CoGa3 (P42/mnm): theory against experiment

Lattice constant c
- calculated, AM05: 6.348 Å
- calculated, PBEsol: 6.377 Å
- calculated, HSE06: 6.375 Å
- calculated, vdW-DF2: 6.824 Å
- calculated, LAK: 6.604 Å
- calculated, MS2: 6.367 Å
- calculated, LDA: 6.294 Å
- calculated, vdW-DF3-opt2: 6.436 Å
- calculated, vdW-DF-cx: 6.388 Å
- calculated, RPBE: 6.551 Å
- calculated, HSE06+D3: 6.242 Å
- calculated, r²SCAN: 6.4 Å
- calculated, PBE: 6.483 Å
- calculated, rev-vdW-DF2: 6.448 Å
- experiment: 6.26 Å (diffraction)
- experiment: 6.431 Å (tetragonal)
- experiment: 6.431 Å (diffraction)

Formation energy
- calculated, r2SCANh: -0.138 eV/atom
- calculated, r2SCAN+D4: -0.201 eV/atom
- calculated, PET-OMat-S (machine-learned potential): -0.256 eV/atom
- calculated, r²SCAN: -0.187 eV/atom
- calculated, PBE: -0.262 eV/atom
- calculated, PBE0: -0.144 eV/atom
- calculated, LDA: -0.322 eV/atom
- calculated, SOGGA: -0.327 eV/atom
- calculated, SevenNet-l3i5 (machine-learned potential): -0.281 eV/atom
- calculated, PBEsol: -0.311 eV/atom
- calculated, HSE06: -0.169 eV/atom
- calculated, PET-OMATPES (a learned potential that was trained on r2SCAN), at its own relaxed structure and not DFT's: -0.205 eV/atom
- calculated, PET-OMat (a learned potential that was trained on PBE), at its own relaxed structure and not DFT's: -0.256 eV/atom
- calculated, OFR2: -0.242 eV/atom
- experiment: -118 kJ/mol, or -0.305 eV per atom (formation enthalpy, give or take 0.023, by high-temperature direct synthesis calorimetry)
- experiment: -117.6 kJ/mol, or -0.3047 eV/atom (formation enthalpy, powder, 298 K, direct synthesis calorimetry)

Lattice constant a
- calculated, AM05: 6.166 Å
- calculated, LDA: 6.102 Å
- calculated, PBE+D3: 6.199 Å
- calculated, vdW-DF2: 6.487 Å
- calculated, PBE: 6.266 Å
- calculated, rev-vdW-DF2: 6.234 Å
- calculated, RPBE: 6.317 Å
- calculated, vdW-DF3-opt2: 6.229 Å
- calculated, r2SCAN0: 6.198 Å
- calculated, HSE06: 6.189 Å
- calculated, PBEsol: 6.191 Å
- calculated, PBE0: 6.184 Å
- calculated, BLYP: 6.377 Å
- calculated, r²SCAN: 6.179 Å
- experiment: 6.23 Å (tetragonal)
- experiment: 6.237 Å (diffraction)
- experiment: 6.26 Å (CoGa3 type, tP16)
- experiment: 6.242 Å (powder X-ray diffraction with Si internal standard)

Band gap
- calculated, LDA: 0.00 eV
- calculated, r2SCAN+rVV10: 0.00 eV
- calculated, revTPSS: 0.00 eV
- calculated, MS2: 0.00 eV
- calculated, SCAN: 0.00 eV
- calculated, PBEsol: 0.00 eV
- calculated, revPBE: 0.00 eV
- calculated, r²SCAN: 0.00 eV
- calculated, PW91: 0.00 eV
- calculated, SOGGA: 0.00 eV
- calculated, TPSS: 0.00 eV
- calculated, WC: 0.00 eV
- calculated, PBE: 0.00 eV
- calculated, HSE06: 0.00 eV
- experiment: 0 eV (tetragonal, a metal, no gap)

Volume
- calculated, revPBE: 16.21 Å³/atom
- calculated, PBE: 15.91 Å³/atom
- calculated, r2SCAN+D4: 15.08 Å³/atom
- calculated, r2SCAN+rVV10: 15.12 Å³/atom
- calculated, SevenNet-l3i5 (machine-learned potential): 16 Å³/atom
- calculated, LDA: 14.65 Å³/atom
- calculated, HSE06: 15.26 Å³/atom
- calculated, PBE0: 15.2 Å³/atom
- calculated, PBEsol: 15.16 Å³/atom
- calculated, r2SCAN0: 15.47 Å³/atom
- calculated, revPBE+D3: 15.12 Å³/atom
- calculated, BLYP: 17.03 Å³/atom
- calculated, r²SCAN: 15.28 Å³/atom
- calculated, optB88-vdW: 15.95 Å³/atom
- experiment: 15.60 Å³/atom (diffraction)
- experiment: 15.33 Å³/atom (diffraction)
- experiment: 15.64 Å³/atom (diffraction)